Simulation summary

We ran DFT-PBEsol on orthorhombic AuAgIn₈ (space group C222) (remark: without LO-TO splitting) and found that its maximum zone-center phonon frequency (no LO-TO splitting) is 153 cm-1. When TaWMoN3 (space group R3) (-1.5% biaxial strain in the (0001) plane) is calculated with DFT-r2SCAN (remark: without LO-TO splitting), the maximum zone-center phonon frequency (no LO-TO splitting) is 580 cm-1. We ran DFT-PBEsol on In3AsSb2 (space group I-4m2) (+2.25% biaxial strain in the (001) plane) (remark: without LO-TO splitting) and found that its maximum zone-center phonon frequency (no LO-TO splitting) is 187 cm-1. When tetragonal ordered Ga₀.₂Sc₀.₈N (space group I4/m) is calculated with PET-OMat-S (machine-learned potential) (remark: without LO-TO splitting), the maximum zone-center phonon frequency (no LO-TO splitting) is 553 cm-1. We ran GFN1-xTB (tight binding) on SnSi5 (space group P3m1) (remark: without LO-TO splitting) and found that its maximum zone-center phonon frequency (no LO-TO splitting) is 467 cm-1. When tetragonal TiMoRu₃Ni₃ (space group P4mm) is calculated with MACE-MPA-0 (machine-learned potential) (remark: without LO-TO splitting), the maximum zone-center phonon frequency (no LO-TO splitting) is 201 cm-1. When trigonal NbZr₂CN₂ (space group P3m1) is calculated with PET-OMat-S (machine-learned potential) (remark: without LO-TO splitting), the maximum zone-center phonon frequency (no LO-TO splitting) is 594 cm-1. We ran SevenNet-0+D3(BJ) (machine-learned potential) on hexagonal Al₂CO (space group P-6m2) (under an applied pressure of 3 GPa) (remark: without LO-TO splitting) and found that its maximum zone-center phonon frequency (no LO-TO splitting) is 763 cm-1. When cubic Cu₃AgCl₄ (space group P-43m) is calculated with PET-OMAD-S+D3(BJ) (machine-learned potential) (remark: without LO-TO splitting), the maximum zone-center phonon frequency (no LO-TO splitting) is 259 cm-1. We ran revPBE on wurtzite CuCl (space group P6₃mc) (uniaxial [1-100] strain of -0.8%) (remark: without LO-TO splitting) and found that its maximum zone-center phonon frequency (no LO-TO splitting) is 221 cm-1. Experimentally, unstrained CuCl (F-43m) has a highest zone-centre phonon of 166 cm⁻¹ (4.2 K, inelastic neutron scattering). When orthorhombic ZnSb (space group Pbca) (under uniaxial strain of +2% in the [100] direction, other dimensions fixed) is calculated with DFT-r2SCAN (remark: without LO-TO splitting), the maximum zone-center phonon frequency (no LO-TO splitting) is 193 cm-1. When unstrained ZnSb (orthorhombic, Pbca) is measured, the highest zone-centre phonon is 195 cm⁻¹ (single crystal, infrared reflectivity). When ScYN2 (space group P3m1) is calculated with DFT-PBEsol (remark: without LO-TO splitting), the maximum zone-center phonon frequency (no LO-TO splitting) is 547 cm-1. We ran EAM (force field) on dhcp Au (remark: without LO-TO splitting) and found that its maximum zone-center phonon frequency (no LO-TO splitting) is 119 cm-1. We ran MACE-MPA-0 (machine-learned potential) on chalcopyrite CdGeAs₂ (space group I-42d) (biaxial ε∥ = -0.75%, (001) plane) (remark: without LO-TO splitting) and found that its maximum zone-center phonon frequency (no LO-TO splitting) is 233 cm-1. In the lab, CdGeAs2 (I-42d) shows a highest zone-centre phonon of 274 cm⁻¹ (at room temperature, by Raman scattering, on a slice of an ingot). When rhombohedral AgFeOTe (space group R3m) is calculated with PET-OMat-S (machine-learned potential) (remark: not the ground state; without LO-TO splitting), the maximum zone-center phonon frequency (no LO-TO splitting) is 477 cm-1. We ran r2SCAN+D3(BJ) on monoclinic AlSe (space group C2/m) (remark: without LO-TO splitting) and found that its maximum zone-center phonon frequency (no LO-TO splitting) is 472 cm-1. We ran DFT-PBEsol on tetragonal WSi2 (space group I4/mmm) (-3.6% biaxial strain in the (001) plane) (remark: doubtful: differences from other cells or methods may come from unequal k-meshes, smearings or other settings; without LO-TO splitting) and found that its maximum zone-center phonon frequency (no LO-TO splitting) is 442 cm-1. In the lab, WSi2 (I4/mmm) shows a highest zone-centre phonon of 450 cm⁻¹ (film, Raman scattering). We ran PET-OMAD-S (machine-learned potential) on orthorhombic Ti₅Nb (space group Pmm2) (remark: without LO-TO splitting) and found that its maximum zone-center phonon frequency (no LO-TO splitting) is 218 cm-1. When h-ScN is calculated with DFT-PBE (remark: without LO-TO splitting), the maximum zone-center phonon frequency (no LO-TO splitting) is 497 cm-1. Measurements on ScN (Fm-3m) find a highest zone-centre phonon of 340.7 cm⁻¹ (film, spectroscopic ellipsometry). We ran revPBE+D3 on orthorhombic MgAgP (space group Pnma) (biaxial ε∥ = +3%, (001) plane) (remark: without LO-TO splitting) and found that its maximum zone-center phonon frequency (no LO-TO splitting) is 336 cm-1. When Hg6TeS2Se3 (space group C2) is calculated with PET-OMAD-S (machine-learned potential) (remark: without LO-TO splitting), the maximum zone-center phonon frequency (no LO-TO splitting) is 253 cm-1. When tetragonal Th₂N₂S (space group I4/mmm) is calculated with SevenNet-0+D3(BJ) (machine-learned potential) (remark: without LO-TO splitting), the maximum zone-center phonon frequency (no LO-TO splitting) is 592 cm-1. We ran MACE-MPA-0 (machine-learned potential) on MnCoB2 (space group P21/m) (remark: without LO-TO splitting) and found that its maximum zone-center phonon frequency (no LO-TO splitting) is 772 cm-1. When cubic diamond (C) (biaxial ε∥ = -1.5%, (001) plane) is calculated with PBE+D4 (remark: without LO-TO splitting), the maximum zone-center phonon frequency (no LO-TO splitting) is 1344 cm-1. Experiment gives unstrained C (diamond, Fd-3m) a highest zone-centre phonon of 1332 cm⁻¹ (single crystal, Raman). We ran DFT-PBEsol on rhombohedral Li₅NCl₂ (space group R-3m) (uniaxial [1-100] strain of +0.75%) (remark: without LO-TO splitting) and found that its maximum zone-center phonon frequency (no LO-TO splitting) is 655 cm-1. We ran PBE+D3(BJ) on WMoS4 (space group P-6m2) (-2% biaxial strain in the (0001) plane) (remark: without LO-TO splitting) and found that its maximum zone-center phonon frequency (no LO-TO splitting) is 475 cm-1. We ran DFT-PBE on hexagonal ZnIn₂GeO₆ (space group P-6m2) (remark: without LO-TO splitting) and found that its maximum zone-center phonon frequency (no LO-TO splitting) is 708 cm-1. When monoclinic ordered Mg₀.₃₇₅Cd₀.₁₂₅Zn₀.₅S (space group Pm) is calculated with MACE-MPA-0 (machine-learned potential) (remark: without LO-TO splitting), the maximum zone-center phonon frequency (no LO-TO splitting) is 355 cm-1. When orthorhombic ordered Ba₀.₅Sr₀.₅TiO₃ (space group Amm2) (at the lattice parameters of BaCaTi₂O₆) is calculated with DFT-PBE (remark: without LO-TO splitting), the maximum zone-center phonon frequency (no LO-TO splitting) is 713 cm-1. When W2MoSe9 (space group Cmmm) is calculated with PET-OMAD-S (machine-learned potential) (remark: without LO-TO splitting), the maximum zone-center phonon frequency (no LO-TO splitting) is 263 cm-1. When tetragonal HfWO₄ (space group P4/mmm) is calculated with SevenNet-l3i5 (machine-learned potential) (remark: without LO-TO splitting), the maximum zone-center phonon frequency (no LO-TO splitting) is 664 cm-1. When RuCoAl2 (space group P4/mmm) (+4.5% shear strain between [110] and [001]) is calculated with DFT-PBEsol (remark: without LO-TO splitting), the maximum zone-center phonon frequency (no LO-TO splitting) is 392 cm-1.